Simulation summary

Compound	Space group	System	Theory	Remark	Highest zone-center phonon frequency [cm-1]	measured
Sr₂Ca₂Zn₂P₂BiSb	Cm, #8	-	r²SCAN	without LO-TO splitting	275	-
HfAg₂LiNaS₄	P-42m, #111	-	GGA-PBEsol	without LO-TO splitting	428	-
AlGa₂InAs₄	P-42m, #111	-	r²SCAN	without LO-TO splitting	351	-
CdZn₂Te₃	Cmc2₁, #36	-	r²SCAN+D3(BJ)-ATM	without LO-TO splitting	183	-
Cd₃Sr₂O₅	Immm, #71	-	GGA-PBEsol	without LO-TO splitting	577	-
CdNaCsTe₂	I-4m2, #119	-	GGA-PBEsol	without LO-TO splitting	207	-
B19 TiPt	Pmma	-	vdW-DF3-opt1	without LO-TO splitting	255	-
ZrIn2Ga	I4/mmm	-	HSE	without LO-TO splitting	194	-
Ga₄InP₃As₂	Imm2, #44	-	GFN1-xTB (tight binding)	without LO-TO splitting	351	-
SnSiO₄	Pmmm, #47	-	HISS	without LO-TO splitting	982	-
Bi₂MgTe₄	R-3m, #166	-	BEEF-vdW	without LO-TO splitting	192	-
GaSnAgF₆	P312, #149	biaxial ε∥ = -2%, (11-20) plane	r²SCAN	without LO-TO splitting	518	-
BN	F-43m, #216	+3.6% strain applied along the [001] axis	r²SCAN	without LO-TO splitting	1020	unstrained BN (zinc blende, F-43m): highest zone-centre phonon 1055 cm⁻¹ (UV Raman)
rock-salt ScS	-	+1.2% strain applied along the [110] axis	DFT-LDA	without LO-TO splitting	342	-
full-Heusler Co₂MnSi	-	biaxial ε∥ = +0.5%, (001) plane	GGA-PBEsol	without LO-TO splitting	323	-
Ga₃Fe₂Ti₃	P-62m, #189	-	HSE	without LO-TO splitting	285	-
Bi₄Sb₂S₃	P-3m1, #164	-	PET-OMAD-S+D3(BJ) (machine-learned potential)	without LO-TO splitting	228	-
Fe₂BaC₂	I4/mmm, #139	-	SOGGA	without LO-TO splitting	646	-
chalcopyrite GaAgTe₂	-	(110) plane strained biaxially by +3%, remaining dimensions unchanged	HSE	without LO-TO splitting	191	-
L12 Rh₃V	-	+1.5% strain applied along the [111] axis	MACE-MPA-0 (machine-learned potential)	without LO-TO splitting	206	-
Mg2GeTe4	I-42m	-	HSE	without LO-TO splitting	249	-
AuCs₂Cl	R-3m, #166	-	vdW-DF2	without LO-TO splitting	114	-
PbSrSO₆	P312, #149	-	HISS+SOC	without LO-TO splitting	797	-
GaAg₂CaGe	I4mm, #107	lattice parameters set to SrAg₂GaGe values	HSE	without LO-TO splitting	212	-